{"compound": "K3SbS3 (potassium thioantimonite)", "space_group": "P213, #198", "system": "temperature: 300", "method": "Boltzmann equation in PET-MAD, on a structure that the potential relaxed and DFT didn't", "share of the lattice thermal conductivity that is tunnelling between modes at 300 K by the Boltzmann equation in a learned potential [%]": 44.15, "share of the heat-carrying phonons' scattering that is by four-phonon collisions at 300 K by the Boltzmann equation in a learned potential [%]": 12.7, "free path beyond which half of the heat is carried at 300 K by the Boltzmann equation in a learned potential [nm]": 6.5, "lattice thermal conductivity along a at 300 K by the Boltzmann equation in a learned potential [W/(m K)]": 0.37, "lattice thermal conductivity along b at 300 K by the Boltzmann equation in a learned potential [W/(m K)]": 0.37, "lattice thermal conductivity along c at 300 K by the Boltzmann equation in a learned potential [W/(m K)]": 0.37}
{"compound": "In4 Pt3", "space_group": "R-3m, #166", "method": "r²SCAN", "density [g/cm³]": 12.71, "energy above competing phases [meV/atom]": 82, "cohesive energy [eV/atom]": 4.34, "states at Fermi level [per eV per atom]": 0.33}
{"compound": "Ba3 N8 O6 P6", "space_group": "P-3, #147", "method": "r²SCAN", "electronic permittivity by r2SCAN": 3.55}
{"compound": "defect chalcopyrite manganese gallium selenide", "method": "HSE", "theoretical least direct gap [eV]": 2.76, "theoretical band gap with spin-orbit coupling [eV]": 2.70, "measured": "optical gap = 2.5 eV (at 298 K, from a Tauc plot of absorption, on a single crystal)"}
{"compound": "Zr2Fe3Al", "space_group": "P63/mmc", "system": "(10-12) surface", "method": "r²SCAN", "work function [eV]": 3.62}
{"compound": "chalcopyrite copper gallium disulfide", "system": "temperature: 300", "method": "PET-OMat, anharmonic (SCPH), static frequency at 300 K, on a structure that the potential relaxed and DFT didn't", "static frequency of the lowest optical mode at Γ at 300 K by SCPH in a learned potential [cm⁻¹]": 72}
{"compound": "Mg2Pd", "space_group": "Fd-3m", "method": "r²SCAN", "shear modulus [GPa]": 32, "Young's modulus [GPa]": 84}
{"compound": "Mg3 Ni1 O4", "space_group": "Pm-3m, #221", "method": "Boltzmann equation in r2SCAN+U", "remark": "without scattering by spins", "ratio of the best direction's lattice thermal conductivity to the worst's at 300 K by the Boltzmann equation in r2SCAN+U": 1.00, "mean lattice thermal conductivity in r2SCAN+U at 300 K [W/(m K)]": 38.1}
{"compound": "Ba2 Li2 S5 Th1", "space_group": "C2/m, #12", "method": "r2SCAN+rVV10", "lattice thermal conductivity in its best direction at 300 K by the Boltzmann equation in r2SCAN [W/(m K)]": 3.60}
{"compound": "GdVO4", "space_group": "I41/amd", "system": "element: V", "method": "r2SCAN+U", "field gradient Vzz at V [10²¹ V/m²]": -4.17, "asymmetry η of the gradient at V": 0.00, "quadrupole coupling of ⁵¹V [MHz]": 5.25, "frequency of ⁵¹V's highest NQR line [MHz]": 1.12}
{"compound": "lautite (CuAsS)", "space_group": "Pnma", "method": "r2SCAN+rVV10", "spin polarisation of the current, negative for the minority spin [%]": 0.00, "root-mean-square Fermi velocity [10⁵ m/s]": 2.24, "lowest plasma frequency of any direction [eV]": 0.20, "resistivity times mean free path, along the best axis [10⁻¹⁶ Ω m²]": 595.2, "plasma frequency along a [eV]": 0.20, "plasma frequency along b [eV]": 0.47}
{"compound": "Au1 Ir1 La2", "space_group": "P21/m, #11", "method": "r²SCAN", "shear modulus [GPa]": 19, "Young's modulus [GPa]": 53}
{"compound": "Ba2U2O7", "space_group": "Imma", "system": "gap: own, wavelength: 193, period: 100, width: 30, height: 150", "method": "r2SCAN, with independent particles", "film's refractive index n at 193 nm": 2.22, "film's extinction coefficient k at 193 nm": 0.93}
{"compound": "Ga1 Hf3 O1", "space_group": "Cmcm, #63", "method": "r²SCAN", "width of the hyperbolic range of photon energy [eV]": 0.00, "chroma C*": 2, "lightness L*": 73.3, "redness a*": -2, "yellowness b*": -1, "least plasma energy over polarisations [eV]": 2.30}
{"compound": "Cu3 Fe2 Mg1 O8", "space_group": "C2/m, #12", "method": "r2SCAN+U", "largest atomic moment [μB]": 3.70, "magnetisation [T]": 0.41, "size of the spin polarisation at Fermi level [%]": 100, "lead of parallel spins over the best other order [meV per magnetic atom]": -158}
{"compound": "Hf3 O8 Sn1", "space_group": "P1, #1", "method": "r2SCAN+rVV10", "net moment [μB per atom]": 0.00}
{"compound": "(101)-oriented defect chalcopyrite cadmium gallium telluride surface", "method": "r2SCAN+rVV10", "surface energy [J/m²]": 0.48}
{"compound": "pyrite-type magnesium fluoride", "method": "Boltzmann equation in r2SCAN", "share of the lattice thermal conductivity that is tunnelling between modes at 300 K by the Boltzmann equation in r2SCAN [%]": 8.52, "ratio of the best direction's lattice thermal conductivity to the worst's at 300 K by the Boltzmann equation in r2SCAN": 1.00, "lattice thermal conductivity in its worst direction at 300 K by the Boltzmann equation in r2SCAN [W/(m K)]": 9.76, "mean width of the phonons, as a share of their frequency, at 300 K by the Boltzmann equation in r2SCAN [%]": 1.67, "mean lattice thermal conductivity in r2SCAN at 300 K [W/(m K)]": 9.76, "measured": "MgF2 (P42/mnm): thermal conductivity = 14.7 W/(m K) (ceramic, 300 K, hot pressed)"}
{"compound": "In1 K3 P2", "space_group": "Ibam, #72", "method": "HSE", "energy of formation [eV per atom]": -0.45}
{"compound": "Ca1 Ge1 Se2", "space_group": "R-3m, #166", "method": "r2SCAN+rVV10", "shear modulus [GPa]": 38, "Young's modulus [GPa]": 94}
{"compound": "(331)-oriented Hf1 Ta1 Tc2 surface", "space_group": "Fm-3m, #225", "method": "r²SCAN", "work function [eV]": 4.08}
{"compound": "Ga4 Tb1 Ti2", "space_group": "I4/mmm, #139", "method": "r²SCAN", "energy of formation [eV per atom]": -0.61}
{"compound": "Hg2 Mg2 Se3 Te1", "space_group": "C2, #5", "method": "QSGW with the vertex", "band gap by QSGW with the vertex [eV]": 2.11, "least direct gap by QSGW with the vertex [eV]": 2.11}
{"compound": "Bi5 O12 Ru2", "space_group": "C2/m, #12", "method": "r²SCAN", "volume [Å³ per atom]": 14.4}